First-principles data

With r²SCAN, we obtain for C1 Sb3 Zr5 (#193) a net spin moment of 0.0 μ_B/atom. With G₀W₀@r²SCAN (with r²SCAN's spin-orbit coupling added), we obtain for Ba2 La1 O6 Ta1 (#12) a calculated G0W0+SOC direct band gap of 5.67 eV and a calculated difference between the direct and fundamental band gaps (G0W0+SOC) of 0.13 eV. With HSE06, we obtain for Ag1 In3 Sb2 Te2 (#115) a calculated bandgap of 0.5 eV. With a calculation of effective masses (r²SCAN on HSE06's structure, without spin-orbit coupling), we obtain for Bi2 Ca4 O9 (#165) a VB1–VB2 splitting at the VBM of 0.11 eV. Calculations on Ag1 O1 Sc3 (#74) (temperature: 300) with r²SCAN yield a four-phonon scattering rate of heat-carrying phonons normalized to their total rate at 300 K (Boltzmann equation, r2SCAN functional) of 8.6 % and a phonon mean free path at 50% cumulative lattice thermal conductivity at 300 K (BTE, r2SCAN) of 21.8 nm. With r²SCAN, we obtain for Sr-åkermanite (Sr2MgSi2O7) (#113) a bulk elastic modulus of 95 GPa. Experimentally, it has a bulk modulus of 107 GPa (high-pressure synchrotron X-ray diffraction). With the Boltzmann equation for a metal (on r²SCAN's electron-phonon coupling, with PBEsol's spin-orbit correction), we obtain for Ge2 Ta1 Zr2 (#127) an electron mean free path λ at 300 K (r2SCAN, with any SOC correction) of 10.4 nm, a phonon contribution to the electrical resistivity at 300 K of 20.98 uOhm cm, an electrical resistivity of a square nanowire 8 nm wide at 300 K (r2SCAN, with any SOC correction) of 46.0 uOhm cm, an electron Drude lifetime τ_D at T = 300 K from r2SCAN, with spin–orbit correction if any of 20.2 fs, a maximum-to-minimum directional resistivity ratio from r2SCAN with any spin-orbit coupling correction of 1.28 and a lowest principal value of ρ_e-ph at 300 K from r2SCAN with any correction for spin-orbit interaction of 19.44 uOhm cm. Calculations on F6 Mg2 Mn1 (#136) (temperature: 300, mass of: Mn, mass: 24.3) with Boltzmann equation in r²SCAN+U, with Mn's mass set to 24.3 (remark: without scattering by spins) yield a r2SCAN+U phonon thermal conductivity in the b direction at 300 K from the Boltzmann transport equation with one element's atomic mass changed of 10.10 W/(m K) and a c-axis lattice thermal conductivity at 300 K from the Boltzmann transport equation in r2SCAN+U with the atomic mass of one element modified of 13.91 W/(m K). With r²SCAN+rVV10, we obtain for S5 Sn6 (#12) a net spin moment of 0.0 μ_B/atom. Calculations on Al1 Ga1 Se3 (#9) with HSE06 yield a calculated minimum direct band gap of 2.48 eV. With TASK, we obtain for Rb2TeF7 (C2/c) a TASK-calculated energy separation between the lowest direct gap and the fundamental gap of 0.06 eV. With Boltzmann equation in r²SCAN+rVV10, we obtain for Li5 S4 Y1 (#71) a relative coherence contribution to the lattice thermal conductivity at 300 K (BTE, r2SCAN) of 5.06 %, a r2SCAN Boltzmann-transport lattice thermal conductivity anisotropy (highest/lowest direction) at 300 K of 1.91, a minimum principal component of κ_ph(300 K) from the BTE at the r²SCAN level of 3.74 W/(m K), a mean relative spectral width of the phonon modes at 300 K from Boltzmann transport theory at the r²SCAN level of 2.49 % and a r²SCAN+rVV10 κ_l,avg at T = 300 K of 4.95 W/(m K). With HSE06, we obtain for Ag4 Ge1 Te4 (#14) a calculated minimum direct band gap of 0.82 eV. With r²SCAN, we obtain for SrCaAg (P21/c) a net spin moment of 0.0 μ_B/atom. With r²SCAN, we obtain for O8 Sn1 Zr3 (#215) a largest principal value of the r2SCAN BTE lattice thermal conductivity tensor at 300 K of 4.03 W/(m K). With r²SCAN, we obtain for Na1 O1 Tl1 (#186) a V/N of 20 Å^3/atom. With r²SCAN+U, we obtain for wolframite-type MnMoO4 a V/N of 11 Å^3/atom. Experimentally, MnMoO4 (C2/m) has a volume of 14.23 Å³/atom (diffraction). With r²SCAN, we obtain for Ga1 Nb3 Si1 (#65) a bulk elastic modulus of 191 GPa. Calculations on Sr2Bi2O2S3 (C2/m) with r²SCAN+rVV10 yield a net spin moment of 0.0 μ_B/atom. With r²SCAN, we obtain for the (001) scheelite-type HfSiO4 surface (#88) a surface energy γ of 1.2 J m⁻². With r²SCAN+DMFT at 600 K with no U on the anions, paramagnetic, we obtain for Li4 O5 Ti2 (#65) an energy of the lowest-lying plasmon mode within DMFT (polarisation-averaged or polarised along the best-conducting direction) of 2.26 eV. With r²SCAN, we obtain for the (11-23) benitoite-type BaSi4O9 surface (remark: perhaps lowered by a distortion) a surface energy γ of 1.4 J m⁻². Calculations on Tl2VF5 (P4/mmm) with r²SCAN yield a V/N of 19 Å^3/atom. With r²SCAN, we obtain for Rh2O3(II)-type In2O3 a ΔH_f of -1.8 eV atom⁻¹. As measured, In2O3 (Ia-3) has a formation enthalpy of -930.9 kJ/mol (298 K).